Calculated properties

compound & symmetry & case & measured & method & volume [Å³ per atom] \\
\hline
chalcopyrite InLiS₂ & I-42d & - & InLiS2 (Pna21): volume 22.43 Å³/atom (diffraction) & r2SCAN & 22.8 \\
SrN₃F & P2₁/m & - & - & PET-MAD-S 1.6+D3(BJ) (machine-learned potential) & 14.3 \\
A15 Nb₃Si & - & +1% uniaxial deformation along [110] & unstrained Nb3Si (Pm-3m): volume 18.79 Å³/atom (diffraction) & MS-PBEl & 16.5 \\
VNb₃Ta₂C₃ & P3m1 & - & - & r2SCAN & 13.5 \\
SnY₆SiC₂ & Fm-3m & - & - & r2SCAN & 22.7 \\
GaInSeTe & P3m1 & under biaxial strain of -1.5% in the (0001) plane & - & LDA & 27.7 \\
TaNa₃Se₃S & Cm & - & - & PET-OMAD-S (machine-learned potential) & 30.7 \\
SnMgF₆ & Fm-3m & - & - & PBEsol & 15.5 \\
W3NbC4 & Amm2 & - & - & HSE12s+SOC & 10.5 \\
GaAl₃S₃Se₃ & R3 & - & - & HSE06 & 19.0 \\
CaSr₂BaSe₄ & P2/m & -2% uniaxial deformation along [100] & - & AM05 & 30.3 \\
WVHf & P4/nmm & - & - & PBEsol & 16.5 \\